Simulation summary

Q: What does r2SCAN+rVV10 give for trigonal Cs<sub>2</sub>PtF<sub>6</sub> (caesium hexafluoroplatinate(IV)) (space group P-3m1)?
A: The calculated minimum direct band gap is 3.30 eV.

Task: estimate the DFT-PBE result for orthorhombic Al1 B4 W2 (space group Immm).
Answer: total magnetic moment per atom 0.00 Bohr magnetons per atom

Q: What does DFT-r2SCAN give for cubic Zn1 Zr3 (space group Pm-3m)?
A: The volume is 20.4 Å^3/atom.

Task: estimate the DFT-PBE result for tetragonal Au1 Li3 N4 (space group P4/mmm).
Answer: E<sub>form</sub> -0.22 eV/atom

Task: estimate the r2SCAN+D4 result for α-BiI (space group C2/m).
Answer: closest approach in energy of the top valence band to the next lower band around the VBM 0.07 eV, minimum eigenvalue of the hole effective-mass tensor 0.51 m_e, hole effective mass in the heaviest direction 35.43 m_e and splitting between the top two valence bands at the VBM 0.10 eV

Task: estimate the DFT-r2SCAN result for tetragonal Ce1 La2 O4 Se1 (space group P4/mmm).
Answer: total magnetic moment per atom 0.00 Bohr magnetons per atom

Task: estimate the phonons alone in r2SCAN, at 300 K result for tetragonal Co1 Ge3 La1 (space group I4mm).
Answer: mean free path of conduction electrons at 300 K with the r2SCAN meta-GGA 8.6 nm

Task: estimate the r2SCAN+rVV10, from the optical spectrum result for hexagonal Ba1 Cu2 Si1 (space group P6<sub>3</sub>/mmc).
Answer: free-carrier plasma energy 4.35 eV

Task: estimate the DFT-r2SCAN result for orthorhombic Ca1 Ge1 Ni1 (space group Pnma).
Answer: solar absorptance of a flat surface 46 %, negative of the ratio of the real to the imaginary part of the permittivity at 633 nm 0.08, R(633 nm) 42 %, visible light transmittance of a film 10 nm thick 44 %, difference in %R between polarizations (λ = 633 nm) 9 points and imaginary part of the interband dielectric function averaged over 800–2500 nm 29.8

Q: What does DFT-r2SCAN give for orthorhombic Li1 O6 Sb1 Si2 (space group Pbcn)?
A: The total magnetic moment per atom is 0.00 Bohr magnetons per atom.

Task: estimate the DFT-r2SCAN result for monoclinic lanthanum orthotantalate.
Answer: calculated minimum direct band gap 4.08 eV

Task: estimate the DD-r2SCANH with spin-orbit coupling result for rhombohedral KNaNb<sub>2</sub>O<sub>6</sub> (NKN) (space group R3).
Answer: calculated electronic band gap 4.41 eV

Task: estimate the DFT-r2SCAN result for rhombohedral perovskite barium cerium oxide.
Answer: total magnetic moment per atom 0.00 Bohr magnetons per atom

Task: estimate the optB86b-vdW result for monoclinic HgBr (mercury monobromide) (space group C2/m).
Answer: total magnetic moment per atom 0.00 Bohr magnetons per atom

Task: estimate the DFT-r2SCAN result for L21 Rh<sub>2</sub>CuSn.
Answer: volume 14.6 Å^3/atom
When it is measured, the volume is 14.51 Å³/atom (diffraction).

Task: estimate the DFT-PBEsol result for tetragonal Mo<sub>2</sub>CH (space group P4/mmm).
Answer: total magnetic moment per atom 0.00 Bohr magnetons per atom

Task: estimate the self-consistent phonons (a learned potential corrected by r2SCAN+rVV10, on DFT's structure as the potential relaxed it when warm) result for Ca2Pb (space group P63/mmc) (temperature: 300).
Answer: lowest static mode wavenumber in the superlattice at 300 K from SCPH using an r2SCAN-corrected machine-learned force field -24 cm-1, SCPH static frequency of the lowest cell-doubling phonon at 300 K with an r2SCAN-corrected MLIP -24 cm-1, lowest static optical phonon frequency at Γ (SCPH, r²SCAN-corrected potential, 300 K) 56 cm-1, anharmonicity score σ^A with quantum zero-point fluctuations at 300 K from SCPH using an r2SCAN-corrected machine-learned potential 0.32, SCPH atomic volume at 300 K using an r2SCAN-corrected potential 31.12 Å^3/atom and anharmonicity measure σ^A at 300 K without zero-point motion (SCPH, r2SCAN-corrected potential) 0.31

Task: estimate the DFT-HSE06 result for orthorhombic Na2 S2 Zn1 (space group Ibam).
Answer: calculated electronic band gap 3.63 eV

Task: estimate the r2SCAN+rVV10 result for rhombohedral S4 Se1 Tl2 Zn3 (space group R3m).
Answer: mass density 6.10 g/cm³, energy above the convex hull of competing phases 48 meV/atom and cohesive energy 3.15 eV/atom

Q: What does DFT-r2SCAN give for tetragonal Be2 Cu2 Zr1 (space group I4/mmm)?
A: The total magnetic moment per atom is 0.00 Bohr magnetons per atom.

Q: What does DFT-r2SCAN give for tetragonal Rb1 Sb2 Zn2 (space group I4/mmm)?
A: The electrical resistivity of a square nanowire 8 nm wide at 300 K (r2SCAN) is 32.6 micro-ohm cm.

Task: estimate the DFT-r2SCAN result for rhombohedral In1 Lu3 O6 (space group R-3).
Answer: electron density-of-states effective mass 0.40 m_e, electron effective mass in the lightest direction 0.40 m_e, maximum directional electron effective mass 0.43 m_e, CB to CB+1 separation ΔE at the CBM k-point 1.83 eV, density of states effective mass of holes m<sub>dh</sub> 9.57 m_e and minimum eigenvalue of the hole effective-mass tensor 3.31 m_e

Q: What does DFT-r2SCAN give for rhombohedral Nb3 O12 Rb4 Sb1 (space group R-3m)?
A: The mass density is 5.91 g/cm³, the energy above the convex hull of competing phases is 56 meV/atom and the cohesive energy is 5.37 eV/atom.

Q: What does DFT-r2SCAN give for monoclinic Cs1 F1 Mo1 O3 (space group Cm)?
A: The total magnetic moment per atom is 0.00 Bohr magnetons per atom.

Q: What does DFT-HSE06 give for Be2(BO3)(ClO2) (space group C2)?
A: The calculated minimum direct band gap is 5.42 eV.

Task: estimate the DFT-r2SCAN result for trigonal As1 K1 S2 Sc2 (space group P-3m1).
Answer: ε(0) 18.1

Task: estimate the GW (G0W0@r2SCAN) result for hexagonal Na<sub>3</sub>As (trisodium arsenide) (space group P6<sub>3</sub>/mmc).
Answer: calculated electronic band gap 1.17 eV

Task: estimate the r2SCAN+rVV10 result for cubic Cs2 I6 Th1 (space group Fm-3m).
Answer: mass density 4.91 g/cm³, energy above the convex hull of competing phases -60 meV/atom and cohesive energy 3.49 eV/atom

Q: What does a learned potential, at 300 K with vibrations, on a structure that the potential relaxed and DFT didn't give for orthorhombic Al7 Os3 Si2 Y2 (space group Cmcm)?
A: The mean atomic volume at T = 300 K from a machine-learned force field with lattice vibrations is 16.39 Å^3/atom.

Task: estimate the DFT-HSE06 result for hexagonal Cd2 K3 Sb3 Zn1 (space group P-62m).
Answer: calculated electronic band gap 0.78 eV

Q: What does DFT-r2SCAN give for rhombohedral La1 Li1 O6 Ti2 (space group R3)?
A: The mass density is 4.92 g/cm³, the energy above the convex hull of competing phases is 59 meV/atom and the cohesive energy is 6.50 eV/atom.

Q: What does r2SCAN+D4 give for orthorhombic B1 Br1 Se1 (space group Pnma)?
A: The E<sub>form</sub> is -0.31 eV/atom.